Simulation summary

formula	symmetry	system	lab value	theory	result
hcp Ti	-	-	plasma energy = 2.52 eV (Drude fit by eye to infrared optical constants)	AM05	directionally averaged bare plasma frequency 3.969 eV; intraband plasma energy for polarisation parallel to the basal plane 3.946 eV; unscreened plasma frequency along c 4.015 eV; ρ × λ (directional average) 11.34 10⁻¹⁶ Ω m²; resistivity–mean free path product in the basal plane 12.27 10⁻¹⁶ Ω m²; c-axis resistivity scaling figure of merit (ρ0λ) 9.843 10⁻¹⁶ Ω m²
face-centered cubic Pb	-	-	plasma energy = 7.36 eV (from a Drude fit to permittivity)	LAK	directionally averaged bare plasma frequency 8.365 eV; ρ × λ (directional average) 9.313 10⁻¹⁶ Ω m²
Pd	-	-	plasma energy = 6.5 eV (crystalline, Drude fit)	PBE	directionally averaged bare plasma frequency 7.032 eV; ρ × λ (directional average) 4.342 10⁻¹⁶ Ω m²
Pt-Au compound PtAu	P4/mmm, no. 123	1 + 1 superlattice	-	PBE	directionally averaged bare plasma frequency 6.715 eV; intraband plasma energy for polarisation parallel to the basal plane 6.933 eV; unscreened plasma frequency along c 6.257 eV; ρ × λ (directional average) 7.812 10⁻¹⁶ Ω m²; resistivity–mean free path product in the basal plane 7.173 10⁻¹⁶ Ω m²; c-axis resistivity scaling figure of merit (ρ0λ) 9.503 10⁻¹⁶ Ω m²
Ag-Pt compound AgPt	Pmmn, no. 59	2 + 2 superlattice	-	PBEsol	directionally averaged bare plasma frequency 5.738 eV; ρ × λ (directional average) 9.116 10⁻¹⁶ Ω m²
Ag	Fm-3m	-	plasma energy = 9 eV	PBE	directionally averaged bare plasma frequency 8.993 eV; ρ × λ (directional average) 8.665 10⁻¹⁶ Ω m²
Au	Fm-3m	-	plasma energy = 9.02 eV (Drude fit to measurements, epsilon infinity taken as 1)	PW91	directionally averaged bare plasma frequency 8.822 eV; ρ × λ (directional average) 8.759 10⁻¹⁶ Ω m²
Sn	Fm-3m	-	-	LDA	directionally averaged bare plasma frequency 10.48 eV; ρ × λ (directional average) 6.741 10⁻¹⁶ Ω m²
Pt	-	-	plasma energy = 5.15 eV (fcc, optical)	rSCAN	directionally averaged bare plasma frequency 8.766 eV; ρ × λ (directional average) 3.623 10⁻¹⁶ Ω m²
Cu-Pt compound CuPt	P4/mmm, no. 123	1 + 1 superlattice	-	AM05	directionally averaged bare plasma frequency 6.494 eV; intraband plasma energy for polarisation parallel to the basal plane 6.786 eV; unscreened plasma frequency along c 5.867 eV; ρ × λ (directional average) 6.787 10⁻¹⁶ Ω m²; resistivity–mean free path product in the basal plane 6.020 10⁻¹⁶ Ω m²; c-axis resistivity scaling figure of merit (ρ0λ) 9.105 10⁻¹⁶ Ω m²